NaOH [Pbcm, no. 57] was studied in DFT-PBEsol, where its lattice constant a equals 3.082 Å, its unit cell dimension b equals 5.983 Å and its cell parameter along the c axis equals 6.190 Å.
Within PET-MAD-S 1.6+D3(BJ) (machine-learned potential), PbSnMgBr$_{6}$ [P312, no. 149] is found to have a bulk modulus K of 33 GPa.
Within DFT-PBE, the (11$\bar{2}$0) face of MnLiS$_{2}$ [R$\bar{3}$m, no. 166] (7.0 Å film) (remark: not the ground state) is found to have a VBM depth below vacuum of 4.74 eV.
An isolated sheet of TiS$_{2}$ [P$\bar{3}$m1, no. 164] (5 layers) was studied in SCAN, where its near-Fermi-level density of states (DOS, window half-width ≈ 0.2 eV) equals 0.082 states/eV per atom.
Within DFT-r2SCAN, GaCuS$_{2}$ [R$\bar{3}$m, no. 166] is found to have a lattice constant a of 3.527 Å and a cell parameter along the c axis of 17.40 Å.
The (100) surface of WCu [P4/nmm] (9.5 Å film) was studied in DFT-PBEsol, where its avg. NN distance r$_{NN}$ equals 2.478 Å, its film thickness measured between the outermost atomic centers equals 7.721 Å and its smallest interatomic separation equals 2.444 Å.
Within DFT (LDA), the (010) surface of In2GaAs2Sb [Imm2] (19.3 Å film) is found to have a calculated bandgap of 0.25 eV.
Within DFT-r2SCAN, FeAsS [P2$_{1}$/c, no. 14] (remark: doubtful: it includes the strain energy of another functional's geometry) is found to have a ΔE$_{f}$ of -0.37 eV/atom.
Within DFT-PBEsol, Co$_{Cu}$ in Cu$_{2}$Th [P6/mmm, no. 191] (16.7% Co) is found to have a near-Fermi-level density of states (DOS, window half-width ≈ 0.4 eV) of 0.764 states/eV per atom.
Si$_{3}$CGe$_{2}$ [P3m1, no. 156] was studied in DFT-r2SCAN, where its near-Fermi-level density of states (DOS, window half-width ≈ 0.4 eV) equals 0.106 states/eV per atom.
An isolated sheet of β-InSe (2 layers) was studied in PBE+D3(BJ), where its conduction band minimum below the vacuum level equals 4.60 eV. When InSe (layered, R3m) is measured, the electron affinity is 4.45 eV (few layers).
Within DFT (LDA), V$_{N}^{×}$ (site 5 of 6) in Ga$_{5}$InN$_{6}$ [Pm, no. 6] (24-atom cell, from the pure elements) (remark: doubtful: it includes the strain energy of another functional's geometry) is found to have a formation energy of 2.57 eV.
Within DFT-PBE, In2Ga4P3As3 [P1] is found to have a volume per atom of 24.2 A^3/atom.
V$_{Se}^{×}$ in Ga$_{2}$ZnS$_{2}$Se$_{2}$ [Cmm2, no. 35] (28-atom cell, from the pure elements) was studied in DFT (LDA), where its formation energy equals 2.43 eV.
Y$_{Hf}$ (site 3 of 3) in NbTaHf$_{2}$C$_{4}$ [C2/m, no. 12] (12.5% Y) was studied in DFT-r2SCAN, where its near-Fermi-level density of states (DOS, window half-width ≈ 0.4 eV) equals 0.270 states/eV per atom.
As$_{S}$ (site 1 of 3) in HgS [P6$_{3}$mc, no. 186] (1 in 18) was studied in DFT-PBE (remark: doubtful: the moment doesn't fit the electron count, so bands are partly filled on this k-mesh), where its net spin magnetization integrated over the cell equals 0.540 Bohr magnetons and its largest local magnetic moment (spin contribution) equals 0.068 Bohr magnetons.